| compound | space group | case | theory | remark | result | lab value |
|---|---|---|---|---|---|---|
| NbW$_3$Se$_7$Te | P3m1 | - | PBEsol+DMFT | - | largest local d moment surviving at long times in the paramagnet 0.221 μB; maximum equal-time d-shell moment 1.711 μB; mass enhancement m*/m 1.129 | - |
| BiSb$_3$Te$_4$I$_4$ | P3m1 | - | r2SCAN+D3(BJ) | - | calculated VBM–CBM gap 1.13 eV | - |
| Hf$_2$Zr$_2$CN$_3$ | P3m1 | - | optB88-vdW | - | heat of formation -1.67 eV atom⁻¹ | - |
| SrYSn$_4$ | I-4m2 | - | DFT-HSE06 | - | calculated VBM–CBM gap 0.00 eV | - |
| Sc$_3$Ru$_3$BP$_2$ | P-62m | - | WC | - | density of states N(E) averaged over approximately E$_F$ ± 0.2 eV 0.222 states/eV per atom | - |
| Ag2HgGeSe2Te2 | Fmm2 | +3% uniaxial strain along [100] | DFT-HSE06 | - | calculated VBM–CBM gap 0.47 eV | - |
| Mg5TeSe4 | Immm | - | DFT-r2SCAN | doubtful | m$_e$* 0.30 m_0 | - |
| BaAl$_2$Ga$_2$ | I4/mmm | - | DFT-PBEsol | - | ρ 5.043 g/cm³; mean nearest-neighbour distance 2.786 Å; cell parameter a 4.444 Å; lattice parameter c 11.03 Å; ⟨d⟩ from the Ga site to its 4 NNs 2.643 Å | - |
| Sr3Ga2O6 | I4/mmm | - | MS-B86bl | - | m$_e$* 0.35 m_0 | - |
| MgCdSe$_2$ | P-4m2 | -3.6% biaxial strain in the (001) plane | WC | - | mean atomic volume 26.4 Å3/atom | - |
| V3IrGeSi3 | R3 | - | PET-OMat-S (machine-learned potential) | - | isotropic shear modulus μ (Hill approximation) 92.94 GPa; modulus of elasticity (Hill average) 237.4 GPa; c$_{11}$ 311.8 GPa; c$_{12}$ 110.3 GPa; c$_{13}$ 118.2 GPa; c$_{33}$ 282.8 GPa | - |
| ZnCu$_2$Cl$_4$ | I-42m | at 16 GPa | DFT-PBEsol | without LO-TO splitting | highest-frequency Γ mode without LO–TO splitting 371 cm-1 | - |
| InAuCu$_2$Sn$_8$ | I4/mmm | - | MACE-MPA-0 (machine-learned potential) | - | min. optical phonon freq. at Γ (imag. as negative) 29.61 cm-1 | - |
| NiSn | P6$_3$/mmc | - | rSCAN | - | density of states N(E) averaged over approximately E$_F$ ± 0.2 eV 0.500 states/eV per atom; Fermi velocity averaged over the Fermi surface 7.251 10⁵ m/s | - |
| Y$_2$S$_3$ | R-3c | - | r2SCAN+D3(BJ)-ATM | - | mean atomic volume 25.1 Å3/atom | Y2S3 (P21/m): volume = 23.57 Å³/atom (293 K, diffraction) |
| Ti$_2$Rh$_4$Ni$_2$B | I4/mmm | - | r2SCAN+rVV10 | - | density of states N(E) averaged over approximately E$_F$ ± 0.2 eV 0.632 states/eV per atom | - |